## Ca1 Ga2 Se2 Te2 (Cccm, No. 66)
GGA-PBEsol results
ρ_calc: 5.108 g/cm³
average nearest-neighbor distance ⟨d_NN⟩: 2.595 Å
lattice parameter a: 6.494 Å
b: 10.75 Å
lattice parameter c: 11.04 Å
average Ca-site bond length (8 nearest neighbors): 3.222 Å

## C4H3As3 (Pc, No. 7)
rVV10 results
conduction-band effective mass: 1.95 m0

## Co1 Ir2 Pt1 (P4mm, No. 99), ferromagnetic alignment
WC results
mean density of states in a window of roughly ±0.4 eV centred on E_F: 1.169 states/eV per atom
spin polarisation in the vicinity of the Fermi level: -14.15 %
maximum local spin moment: 1.461 μB

## Cu1 Hf1 Si1 (P63/mmc, No. 194)
DFT-LDA results
average volume per atom: 14.6 Å³/atom

## Cd2 Pb2 S5 Sn1 (I4mm, No. 107)
HSE results
average volume per atom: 24.2 Å³/atom

## Hg3 Mg4 S6 Se1 (R3m, No. 160)
r²SCAN results
hole effective mass m_h* harmonically averaged over directions: 0.376 m0

## Ir2 Lu1 Ti2 (I4/mmm, No. 139)
HSE12 results
average volume per atom: 18.8 Å³/atom

## Ag2 Co1 In2 Pd1 (P3m1, No. 156)
r²SCAN results
average volume per atom: 17.2 Å³/atom

## Sn7Se6Te (C2/m), on the lattice of Ge7Se6Te
r²SCAN results
calculated E_gap: 0.00 eV

## O8 Sb1 Ti3 Zn2 (R-3m, No. 166), +2% (10-10) biaxial strain, out-of-plane dimension fixed
HSE results
mean density of states in a window of roughly ±0.4 eV centred on E_F: 0.231 states/eV per atom

## ordered Hg0.2Zn0.8Te (R3m, No. 160), uniaxial [0001] strain of -1%
r²SCAN results
lattice parameter a: 4.393 Å
lattice parameter c: 53.35 Å
ρ_calc: 6.145 g/cm³
average nearest-neighbor distance ⟨d_NN⟩: 2.653 Å
minimum first-shell coordination distance d_min of Te: 2.629 Å
maximum distance from Te to its first-shell neighbors: 2.797 Å

## Fe3 Hf4 Pt1 (Pmmm, No. 47), spin polarization neglected
r²SCAN results
mean density of states in a window of roughly ±0.4 eV centred on E_F: 0.839 states/eV per atom
energy difference E − E(FM start): 229.7 meV per Fe atom

## ordered Ca2AlGeAs0.5P0.5 (Pm, No. 6)
r²SCAN results
average volume per atom: 24.2 Å³/atom

## silver aluminium diselenide (P42/m, No. 84)
SevenNet-0 (machine-learned potential) results
G_H: 3.74 GPa
Young's modulus (Voigt–Reuss–Hill average): 9.26 GPa
c11: 13.27 GPa
c12: -2.56 GPa
c13: 1.22 GPa
c33: 35.57 GPa

## Ti4CN3 (Cmmm), -0.8% uniaxial strain along [010]
r²SCAN results
lattice parameter a: 6.038 Å
b: 8.463 Å
lattice parameter c: 3.015 Å
ρ_calc: 5.291 g/cm³
average nearest-neighbor distance ⟨d_NN⟩: 2.111 Å
minimum first-shell coordination distance d_min of Ti: 2.097 Å

## beta-trilithium tantalate, uniaxial [001] strain of +2%
HSE results
lattice parameter a: 8.465 Å
b: 8.420 Å
lattice parameter c: 9.460 Å
ρ_calc: 5.875 g/cm³
average nearest-neighbor distance ⟨d_NN⟩: 1.978 Å
minimum first-shell coordination distance d_min of O: 1.880 Å
observed: Li3TaO4 (C2/c): a = 8.508, b = 8.516, c = 9.338 Å (diffraction, on the paper's own axes)

## Se1 Te2 (R3m, No. 160)
HSE06+D3 results
calculated lowest direct band-gap energy E_dir: 1.112 eV

## Al2 Ba1 O6 Zr1 (P21/c, No. 14)
rigid-ion Morse (force field) results
average volume per atom: 13.3 Å³/atom

## Co1 Cr3 (Pm-3n, No. 223), uniaxial [001] strain of +0.8%
DFT-LDA results
remark: doubtful
average volume per atom: 10.6 Å³/atom

## Ir4 Zn5 (I4/mmm, No. 139)
PET-OMat-S (machine-learned potential) results
remark: without LO-TO splitting
highest-frequency Γ mode without LO–TO splitting: 232 1/cm

## Sc4SSe5 (C2/m), +2.4% uniaxial strain along [100]
PET-OMAD-S (machine-learned potential) results
energy difference ΔE with respect to the unstrained lattice: 3.831 meV per atom
uniaxial stress σ (positive in tension): 2.203 GPa

## BaAu2SiSe4 (I222)
MS0 results
average volume per atom: 28.2 Å³/atom

## Ti6Ga2S (Fm-3m)
GGA-PBEsol results
polycrystalline longitudinal sound velocity: 6.023 km s⁻¹
v_t (polycrystal): 3.030 km s⁻¹
Debye temperature (elastic): 399.1 K

## Ac1 Bi1 Cd2 O6 (R3, No. 146), R3 atomic arrangement with 40% mixed pairs
HSE results
ρ_calc: 8.334 g/cm³
average nearest-neighbor distance ⟨d_NN⟩: 2.163 Å
lattice parameter a: 5.931 Å
lattice parameter c: 29.70 Å